Simulation summary

Task: estimate the DFT (r2SCAN) result for Hf2Ta4W7 (space group R-3m).
Answer: volume 18 Å³/atom

Q: What does DFT (r2SCAN) give for Pd3TiSi3 (space group P63/mmc)?
A: The volume is 17 Å³/atom.

Q: What does r2SCAN+rVV10 give for Co2NbTe6 (space group P-3m1)?
A: The volume is 24 Å³/atom.

Q: What does DFT (r2SCAN) give for ZrGe2 (zirconium digermanide) (space group Fddd)?
A: The volume is 18 Å³/atom.
In experiments on ZrGe2 (Cmcm), the volume is 17.78 Å³/atom (diffraction).

Q: What does DFT (r2SCAN) give for Li4O3 (space group C2/m)?
A: The volume is 8 Å³/atom.

Q: What does r2SCAN+U give for Ni2BaCl6 (space group Fd-3m)?
A: The volume is 25 Å³/atom.

Task: estimate the r2SCAN+rVV10 result for InSbO3 (space group Pna21).
Answer: volume 14 Å³/atom

Task: estimate the DFT (r2SCAN) result for HfSc7O4N4 (space group P4/mmm).
Answer: volume 11 Å³/atom

Task: estimate the DFT (r2SCAN) result for MnZnCuCaSe4 (space group P3m1).
Answer: volume 23 Å³/atom

Q: What does DFT (r2SCAN) give for Ru5Ti2B4 (space group Pbam) (NM calculation)?
A: The volume is 11 Å³/atom.

Q: What does r2SCAN+rVV10 give for Re(NH3)2O(OH)2·2H2O (space group P21/c)?
A: The volume is 7 Å³/atom.

Task: estimate the DFT (r2SCAN) result for NbCo2Si (space group Cmc21).
Answer: volume 13 Å³/atom